crystal & symmetry & system & expt. & functional & result \\
\hline
trigonal PtSnHfSe6 & P3m1 & - & - & vdW-DF3-opt2 & volume 24.1 Å³ per atom \\
tetragonal Zn2GdSiGe & P4/nmm & - & - & MACE-MPA-0 (machine-learned potential) & volume 18.3 Å³ per atom \\
trigonal PtSnNbS6 & P3m1 & under +3.38% shear between [1-100] and [11-20] & - & HSE06 hybrid DFT & density of states within about 0.2 eV of the Fermi level 0.179 states/eV per atom \\
trigonal Sn2NbSSe5 & P3m1 & at 6 gigapascals & - & rev-vdW-DF2 & density of states within about 0.2 eV of the Fermi level 0.257 states/eV per atom \\
triclinic NiCo3Ti2SiGe3 & P1 & under uniaxial strain of -1% in the [100] direction & - & MACE-MPA-0 (machine-learned potential) & volume 13.8 Å³ per atom \\
tetragonal diplatinum silicide & I4/mmm & +3.6% biaxial strain parallel to (100) & - & r2SCAN+D3(BJ)-ATM+SOC & density of states within about 0.2 eV of the Fermi level 0.246 states/eV per atom; mean Fermi velocity 10.59 10⁵ m/s; energy relative to the unstrained cell 25.76 meV/atom; mean in-plane stress, positive in tension 6.732 GPa \\
paratellurite (tellurium dioxide) & - & under uniaxial strain of +2% in the [001] direction & unstrained TeO2 (P41212): volume 14.66 Å³/atom (diffraction) & r2SCAN meta-GGA & volume 15.1 Å³ per atom \\
anti-K2NiF4-type K4OBr2 & - & under uniaxial strain of +2% in the [110] direction & - & DFT (PBEsol) & energy relative to the unstrained cell 0.743 meV/atom; uniaxial stress, positive in tension 0.414 GPa \\
rhombohedral NiMgC2O6 & R-3 & - & - & MACE-MPA-0 (machine-learned potential) & bulk modulus 114 GPa \\
tetragonal ZnK2Cl2Br2 & I4/mmm & - & - & LDA (VWN) & calculated smallest direct gap 2.666 eV \\
CoMoIrRh & Pmmm & - & - & DFT-LDA & volume 12.9 Å³ per atom \\
cubic YAgRb2F6 & Fm-3m & lattice fixed to that of Rb2KYF6 & - & r2SCAN meta-GGA & median energy of the optical transitions 13.80 eV \\